Computed values

[r2SCAN+rVV10] GaAl3BP5 in R3m, -1% isotropic strain within the (0001) plane: calculated smallest valence-to-conduction band gap at the same k-point = 1.256 eV
[DFT (r2SCAN)] SrZnO2 (strontium zinc oxide) in R-3m, under biaxial strain of +2.4% in the (0001) plane, other dimensions fixed: calculated smallest valence-to-conduction band gap at the same k-point = 3.268 eV; vs experiment: SrZnO2 (Pnma): band gap = 3.95 eV (nanostructure, optical absorption edge)
[LDA+U] Cu2CdSiSe4 in Pmn21, +1% uniaxial strain along [100]: calculated smallest valence-to-conduction band gap at the same k-point = 0.603 eV
[DFT (LDA)] Sn5SSe3Te in R3m, in the unit cell of Pb5SSe3Te: calculated smallest valence-to-conduction band gap at the same k-point = 0.232 eV